Computed values

| Formula | Symmetry | System | Theory | Result | expt. |
|---|---|---|---|---|---|
| As1 In3 N2 | I-4m2 | - | r2SCAN-L | volume 19.4 Å³ per atom | - |
| Ag3 Cu3 Pt1 | Cmcm | (100) biaxial strain, ε = -0.5% | optPBE-vdW | computed band gap 0.00 eV | - |
| As1 Be1 Na1 | P6_3/mmc | (10-10) biaxial strain, ε = +1% | DFT-r2SCAN | lowest optical phonon at the zone centre (negative if imaginary) 64.98 cm⁻¹; mean electronic relative permittivity 7.051; long-wavelength refractive index (mean over directions) 2.655 | - |
| VFe | Imma | - | DFT-PBEsol | net magnetic moment 0.35 μB per atom | VFe (Pm-3m): net moment 0.41 μB/atom (roughly) |
| Ge1 Se2 Si1 Y4 | Cmmm | - | PET-OMat-S (machine-learned potential) | shear modulus (Hill average) 39.15 GPa; Young's modulus (Hill average) 98.89 GPa; Poisson's ratio (Hill average) 0.263; longitudinal speed of sound in a polycrystal 4.845 km/s; transverse speed of sound in a polycrystal 2.748 km/s; elastic Debye temperature 312.8 K | - |
| F4 K2 Mn1 | Fmmm | lattice parameters set to Rb2MnF4 values | mBJ | net magnetic moment 0.00 μB per atom | - |
| coesite (SiO2) | C2/c | (100) biaxial strain, ε = -2% | DFT-r2SCAN | hole mass (harmonic mean over directions) 3.171 m_e; median energy of the optical transitions 14.40 eV; energy relative to the unstrained cell 7.215 meV/atom; mean in-plane stress, positive in tension -4.710 GPa | - |
| S3 Ti2 | R-3 | +3% [11-20] uniaxial strain | DFT-PBEsol | density of states within about 0.2 eV of the Fermi level 0.593 states/eV per atom; energy relative to the unstrained cell 6.761 meV/atom; uniaxial stress, positive in tension 4.079 GPa | - |